Computed values

* MnFeCo6 (P4/mmm): PW91 total magnetic moment per atom 1.62 μB per atom
* Mo$_{2}$Rh$_{3}$ (P$\bar{3}$m1), at 10 GPa: DFT-PBEsol volume change -3.299 %
* HfMoNi (Imma), (001) in-plane biaxial strain of -1.5%: DFT-PBEsol lattice constant a 4.864 Å, unit cell dimension b 4.958 Å, lattice constant c 7.611 Å, calculated density 12.06 g cm⁻³, mean NN distance 2.597 Å, minimum first-shell distance around Mo 2.432 Å
* TaNbW2S8 (P1), -3% biaxial strain in the (100) plane: PBE+D3(BJ) (remark: doubtful: it relaxed to a cell whose proportions differ from the given one's by over 8%) volume per atom 17.2 Å3/atom
* ordered Cd$_{0.5}$Hg$_{0.5}$BeSe$_{2}$ (P3m1): PET-OMat-S (machine-learned potential) volume per atom 23.4 Å3/atom
* NiFe (R$\bar{3}$m), uniaxial strain ∥ [11$\bar{2}$0]: +2%: MACE-MPA-0 (machine-learned potential) energy relative to the unstrained structure 2.096 meV/atom, uniaxial stress σ (positive in tension) 2.760 GPa
* Ga$_{5}$AlN$_{6}$ (Cm): PET-OMat-S (machine-learned potential) (remark: without LO-TO splitting) top zone-centre optical mode 704 1/cm
* Re$_{3}$Co$_{5}$ (Pmm2): DFT (LDA) total magnetic moment per atom 0.48 μB per atom
* Mn$_{2}$AlB$_{2}$ MAB phase: DFT-r2SCAN total magnetic moment per atom 0.19 μB per atom
* NbW$_{2}$MoS$_{8}$ (P3m1), (0001) in-plane biaxial strain of -1%: DFT (LDA) D(E) averaged from about 0.4 eV below to about 0.4 eV above E$_{F}$ 0.187 states/eV per atom
* YGe2SbTe5 (P3m1), -1.5% biaxial strain in the (0001) plane: DFT (LDA) calculated band gap 0.54 eV
* Ta$_{6}$O$_{13}$ (C2/m), (001) in-plane biaxial strain of +1.6%: DFT-PBE lattice constant a 12.48 Å, unit cell dimension b 4.128 Å, lattice constant c 10.56 Å, calculated density 8.028 g cm⁻³, mean NN distance 1.955 Å, minimum first-shell distance around Ta 1.818 Å
* ordered Si$_{0.5}$Ge$_{0.5}$ (P$\bar{6}$m2), (10$\bar{1}$0) in-plane biaxial strain of +2.4%: DFT-PBE energy relative to the unstrained structure 12.92 meV/atom, ⟨σ$_{∥}$⟩ (tension positive) 3.734 GPa
* Co2NiAl (Pmmm): PET-OMat-S (machine-learned potential) volume per atom 11.4 Å3/atom
* Be$_{12}$Ti (I4/mmm): WC D(E) averaged from about 0.4 eV below to about 0.4 eV above E$_{F}$ 0.219 states/eV per atom
* BiTaO$_{2}$Se$_{2}$ (Cmmm): HSE03 calculated band gap 0.00 eV
* TiO$_{2}$ (P3$_{1}$21): HSEsol calculated minimum direct band gap 5.117 eV [experiment: TiO2 (anatase, I41/amd): smallest direct gap = 3.98 eV (experiment quoted from earlier work)]
* ZrSi$_{5}$N$_{8}$ (I$\bar{4}$), lattice parameters set to GeSi$_{5}$N$_{8}$ values: DFT-PBEsol (remark: doubtful) hole effective mass (harmonic mean over directions) 1.549 m_e
* NaAgB2Te4 (I422): PET-OMat-S (machine-learned potential) lowest zone-center optical phonon frequency (negative if imaginary) -51.22 1/cm
* Sb$_{2}$S$_{3}$, sheet, lattice parameters set to Sb$_{2}$Se$_{3}$ values: HSE06@PBE electron affinity 4.35 eV
* NbPt2 (Immm): vdW-DF-cx D(E) averaged from about 0.2 eV below to about 0.2 eV above E$_{F}$ 0.540 states/eV per atom, Fermi velocity averaged over the Fermi surface 6.210 10⁵ m/s
* AlBAs$_{2}$ (P$\bar{6}$m2): DFT (LDA) volume per atom 22.3 Å3/atom
* Na$_{4}$H$_{3}$F (P4/mmm), strained +1.5% in shear between [110] and [001]: DFT-r2SCAN energy relative to the unstrained structure 0.201 meV/atom, shearing stress 0.362 GPa
* LiScSTe (Pmm2), -3% biaxial strain in the (001) plane: DFT-PBE energy relative to the unstrained structure 15.85 meV/atom, ⟨σ$_{∥}$⟩ (tension positive) -3.820 GPa